Calculated properties

compound & space group & case & method & remark & result & measured \\
\hline
alpha-CaF$_2$ (1 1 1) surface & - & 9.6 Å thick layer & DFT (PBE) & - & ionization potential 8.04 eV & CaF2 (Fm-3m): ionisation energy = 11.96 eV (printed as work function, Fermi energy plus half the gap) \\
In2AlN2As & Pm & Cd substituting for Al (site 1 of 2), 1 in 4 & DFT (PBE) & - & density of states within about 0.4 eV of the Fermi level 0.083 states/eV per atom & - \\
CaF2-type CoSi$_2$ & - & - & r2SCAN meta-GGA & - & density of states within about 0.2 eV of the Fermi level 0.321 states/eV per atom; mean Fermi velocity 7.895 10⁵ m/s & - \\
paratellurite (O$_2$Te) & - & - & PET-OMat-S (machine-learned potential) & - & volume 15.8 Å³ per atom & volume = 14.66 Å³/atom (diffraction) \\
AlAs$_3$Ga$_3$Sb (0 1 0) surface & Cm & 10.2 Å thick layer & DFT (PBEsol) & - & mean distance to the nearest neighbour 2.473 Å; distance between the film's outermost nuclei 9.073 Å; shortest distance between two atoms 2.430 Å & - \\
Hf2Te3S3 & Pm & sheet, 2 layers & DFT-LDA & - & density of states within about 0.2 eV of the Fermi level 0.195 states/eV per atom & - \\
S$_3$SeSn$_2$ & Cm & - & PBE+D3(BJ) & - & mean spacing of the layers 5.881 Å & - \\
AuLiSn$_2$ (10$\bar{1}$0) surface & P$\bar{3}$m1 & 3.7 Å thick layer & DFT-LDA & - & mean distance to the nearest neighbour 2.623 Å; distance between the film's outermost nuclei 1.548 Å; shortest distance between two atoms 2.620 Å & - \\
CdSe$_2$Zn (11$\bar{2}$0) surface & P3m1 & 6.2 Å thick layer & HSE06@PBE & - & calculated band gap 2.77 eV & bulk CdSe2Zn (alloy, F-43m): band gap = 2.1 eV (experimental value quoted from Adachi's 2009 compilation) \\
Al$_2$CS & P3m1 & - & PET-MAD-S 1.6+D3(BJ) (machine-learned potential) & - & volume 15.2 Å³ per atom & - \\
GeO$_3$Ti & R$\bar{3}$ & freestanding sheet, 2L & rev-vdW-DF2 & - & hole mass (harmonic mean over directions) 0.746 m_e & - \\
Hf2SSe3 & Pm & sheet, 2 layers & HSE06@PBE & - & calculated band gap 1.39 eV & bulk Hf2SSe3 (alloy, P-3m1): band gap = 1.35 eV (300 K, optical absorption edge) \\
Be$_4$TiV & F$\bar{4}$3m & titanium-site zirconium (Zr$_\text{Ti}$), dopant: Zr, 25% & r2SCAN meta-GGA & - & density of states within about 0.4 eV of the Fermi level 0.354 states/eV per atom; spin polarisation near the Fermi level -47.00 %; net spin moment of the cell 10.59 μB; largest spin moment on one atom 1.790 μB & - \\
Cd2SSe & P3m1 & (11-20) surface, 6.3 Å film & r2SCAN meta-GGA & - & calculated smallest direct gap 2.278 eV & - \\
ZrGeTe4 & Cmc21 & (110) surface, 7.7 Å film & r2SCAN meta-GGA & - & electron affinity 4.18 eV & - \\
B$_2$CNi$_2$Y & I4/mmm & neutral vacancy on the carbon sublattice (V$_\text{C}$), simulation box of 30 atoms & DFT (PBEsol) & - & density of states within about 0.4 eV of the Fermi level 0.408 states/eV per atom & - \\
Rh2CdPb2Ge & Fmm2 & - & SevenNet-0 (machine-learned potential) & - & energy of formation -0.15 eV per atom & - \\
Li$_2$O$_5$SiTi & P4/nmm & - & DFT (PBEsol) & - & volume 10.1 Å³ per atom & - \\
InVC2 & P3m1 & - & SevenNet-l3i5 (machine-learned potential) & - & energy of formation 0.61 eV per atom & - \\
CN$_2$Nb$_2$V & I4/mmm & - & r2SCAN meta-GGA & - & density of states within about 0.2 eV of the Fermi level 0.499 states/eV per atom & - \\
AlGa$_2$N$_8$Nb$_3$ & Pm & - & DFT-LDA & doubtful: it includes the strain energy of another functional's geometry & energy of formation -0.95 eV per atom & - \\
ISi$_2$Y$_3$ & P$\bar{3}$m1 & silicon-site antimony (Sb$_\text{Si}$), site fraction 1/8 & DFT (PBE) & - & density of states within about 0.4 eV of the Fermi level 0.270 states/eV per atom & - \\
wurtzite CdS (11$\bar{2}$0) surface & - & 10.5 Å thick layer & PBE+D3 & doubtful: it includes the strain energy of another functional's geometry & surface energy 0.51 J/m² & - \\
HfTiNbVO$_{8}$ & Cm & - & DFT (PBEsol) & - & mean distance from V to its 5 nearest neighbours 1.988 Å; mean distance from Nb to its 5 nearest neighbours 1.971 Å & - \\